ordered Si$_{0.5}$Ge$_{0.375}$Sn$_{0.125}$ (space group Cm), -3% equibiaxial strain in (001) by HSEsol → cell volume per atom 22 A^3/atom
Ga2O3 (space group Ia-3), at 6 GPa by r2SCAN → cell volume per atom 10 A^3/atom [lab value: Ga2O3 (C2/m) at ambient pressure: volume = 10.44 Å³/atom (273 K, diffraction)]
ScAlN2 (space group C2/m) by LDA → cell volume per atom 11 A^3/atom
BaTl$_{2}$S$_{4}$ (space group Cccm) by r2SCAN → cell volume per atom 29 A^3/atom